tetragonal CoNi2Zn (P4mm) / MACE-MPA-0 (machine-learned potential) / K_0: 174 GPa
tetragonal TaPt6Sn (P4/mmm) / DFT-PBEsol / K_0: 246 GPa
orthorhombic LaYIr2Zn (Pmmn) / DFT-PBEsol / volume: 20 Å^3/atom
tetragonal CaHgZnSi2 (I-4m2) / mBEEF / ΔH_f: -0.1 eV/atom
AlB2-type TiB2 (P6/mmm) / DFT (LDA) / volume: 8 Å^3/atom; vs lab value: volume 8.59 Å³/atom (diffraction)
Cu3P (Pm-3m) / GW (G0W0@r2SCAN) / calculated bandgap: 0.8 eV
SrSiF6 (R-3) / M05-2X / calculated bandgap: 13.5 eV
trigonal Ga2AlN2P (P3m1), at 5 GPa / DFT-r2SCAN / volume change: -3.261 %
cubic Sc3InO (Pm-3m) / DFT-r2SCAN / K_0: 106 GPa
orthorhombic Ge2N2O (Cmc2_1), -2% uniaxial strain along [010] / DFT (LDA) / volume: 13 Å^3/atom; vs lab value: unstrained Ge2N2O (Cmc21): volume 13.68 Å³/atom (diffraction)
trigonal W2RuPd2Si4 (P3m1), on the lattice of W2RuNi2Si4 / OFR2 / DOS within ~0.2 eV of E_F: 0.412 states/eV per atom
tetragonal ordered Al2SiSe0.5S0.5 (I-42m) / DFT-r2SCAN / calculated bandgap: 0.8 eV
rhombohedral Nb3CrC3 (R3m) / DFT-r2SCAN / volume: 12 Å^3/atom
orthorhombic RuIrO4 (Cmmm), +2% uniaxial strain along [010] / PET-OMat-S (machine-learned potential) / volume: 11 Å^3/atom
orthorhombic Sc6Ni2Ru3 (Immm) / DFT-r2SCAN / volume: 17 Å^3/atom
B20 chromium monogermanide (P2_13), -3% biaxial strain in the (001) plane / MACE-MPA-0 (machine-learned potential) / volume: 13 Å^3/atom
orthorhombic ordered Ba0.5Ca0.5Mg2P2 (Cmme) / DFT-PBEsol / ΔH_f: -0.8 eV/atom
Sr4GaSi3 (Pmm2), -1% uniaxial strain along [001] / DFT-r2SCAN / cell length a: 4.152 Å / lattice parameter b: 4.802 Å / cell length c: 11.39 Å / crystal density: 3.687 g cm⁻³ / average distance from each atom to its closest neighbor: 2.910 Å / shortest Ga–neighbor distance in the first coordination shell: 2.550 Å
tetragonal Co2ZrSi2 (I4/mmm), -2% uniaxial strain along [100] / DFT-PBEsol / DOS within ~0.2 eV of E_F: 0.488 states/eV per atom / E_strained − E_unstrained: 4.161 meV per atom / axial stress under uniaxial loading (tensile positive): -5.157 GPa
TlSe-type In0.5Ga0.5Se, +0.8% uniaxial strain along [110] / HISS / calculated minimum vertical band gap: 0.443 eV / E_strained − E_unstrained: 0.178 meV per atom / axial stress under uniaxial loading (tensile positive): 0.278 GPa
orthorhombic MnPbSb2O8 (Cmmm) / DFT-r2SCAN / crystal density: 6.969 g cm⁻³ / average distance from each atom to its closest neighbor: 1.996 Å / cell length a: 6.625 Å / lattice parameter b: 7.210 Å / cell length c: 6.321 Å / mean Pb-site bond distance (CN = 6): 2.266 Å
Rh4Co2In2BC (I4/mmm) / DFT-r2SCAN / crystal density: 9.915 g cm⁻³ / average distance from each atom to its closest neighbor: 2.150 Å / cell length a: 5.795 Å / cell length c: 7.800 Å / mean Co-site bond distance (CN = 2): 1.950 Å
hexagonal BaHgSi (P6_3/mmc) / DFT-r2SCAN (remark: without LO-TO splitting) / highest phonon wavenumber at q = 0 (without LO–TO splitting): 234 cm-1
tetragonal ordered FeIr2Ga0.5Al0.5 (P4/mmm) / DFT-HSE06 / ΔH_f: -0.7 eV/atom
orthorhombic CsInZnSe2 (Cmme) / DFT-HSE06 (remark: doubtful: it includes the strain energy of another functional's geometry) / ΔH_f: -0.8 eV/atom
L12 Au3Cu, +2% biaxial strain in the (110) plane / DFT-PBEsol (remark: doubtful) / DOS within ~0.2 eV of E_F: 0.328 states/eV per atom / average Fermi velocity: 8.395 10⁵ m/s
Ba3SrCu4O8 (Cm), +1% biaxial strain in the (010) plane / DFT-r2SCAN (remark: doubtful) / E_strained − E_unstrained: 1.481 meV per atom
Tl3NaS2 (P-4m2) / DFT-PBEsol (remark: without LO-TO splitting) / highest phonon wavenumber at q = 0 (without LO–TO splitting): 165 cm-1
orthorhombic Ta6CrMo5 (Immm), +1.5% biaxial strain in the (010) plane / HSE12 / DOS within ~0.4 eV of E_F: 0.649 states/eV per atom
Cd3PbSe2Te2 (Fmm2) / DFT-PBEsol / ΔH_f: -0.4 eV/atom
hexagonal La3CoAlS7 (P6_3), no spin / DFT-HSE06 / calculated bandgap: 0.0 eV
rhombohedral La6IrO12 (R-3), +3% biaxial strain in the (0001) plane / DFT (LDA) / net magnetization: 0.2 μB/atom